Computed values

At the HSE level, FeF2 (iron difluoride) (P42/mnm) (remark: not the ground state) shows a largest spin moment on one atom of 3.762 μB. Measurements on it find an ordered moment of 4 μB (for Fe, 23 K).
According to HSE, lithium manganese nitride (Li2MnN2) (P-3m1) (under uniaxial strain of +1.5% in the [1-100] direction) has a largest spin moment on one atom of 3.167 μB.
At the r²SCAN level, Sr2SbCoO5 (Ima2) shows a largest spin moment on one atom of 2.540 μB.
According to WC, MnP-type iron monoarsenide (Pnma) (under biaxial strain of -1.2% in the (010) plane) has a largest spin moment on one atom of 1.205 μB. In the lab, unstrained FeAs (MnP type, Pnma) shows an ordered moment of 0.5 μB (for Fe, double-helical spin order).
At the HSE level, MnI2 (manganous iodide) (P-3m1) (external pressure of 2 GPa) (remark: not the ground state) shows a largest spin moment on one atom of 4.506 μB. In the lab, MnI2 (CdI2 type, P-3m1) at ambient pressure shows an ordered moment of 4.6 μB (for Mn, helimagnetic phase).
According to PBE+U, nickel indium fluoride (NiIn2F8) (P21/c) has a largest spin moment on one atom of 1.850 μB.
At the r²SCAN level, rubidium calcium nickel fluoride (Rb4CaNi3F12) (R-3m) shows a largest spin moment on one atom of 1.760 μB.
According to PBE+U, SrMn3V4O12 (C2/m) has a largest spin moment on one atom of 4.540 μB.
At the GGA-PBEsol level, cadmium manganese selenide (CdMnSe2) (Pm) shows a largest spin moment on one atom of 4.039 μB.
According to PW91, double perovskite LiLa2RuO6 (under biaxial strain of -2.25% in the (010) plane) has a largest spin moment on one atom of 1.689 μB. When unstrained LiLa2RuO6 (P21/c) is measured, the ordered moment is 2.2 μB (for Ru, give or take 0.2, by neutron diffraction).
At the r²SCAN level, a two-dimensional structure of GeMoTe3 shows a largest spin moment on one atom of 2.574 μB.
According to GGA-PBE, YCrO3 (yttrium orthochromite) (R-3c) has a largest spin moment on one atom of 2.629 μB. As measured, YCrO3 (Pnma) has an ordered moment of 2.96 μB (for Cr, 4.2 K).
At the GGA-PBE level, Cr8Fe3Ge3Si2 (Pm-3m) shows a largest spin moment on one atom of 2.510 μB.
According to PBE+U, Sr3ScFeO6 (R-3c) has a largest spin moment on one atom of 4.230 μB.
According to GGA-PBE, magnesium iron fluoride (MgFeF4) (Cmmm) (under uniaxial strain of -0.75% in the [001] direction) has a largest spin moment on one atom of 3.701 μB.
According to HSE, ruthenium tungsten oxide (RuWO5) (P4/mmm) has a largest spin moment on one atom of 0.577 μB.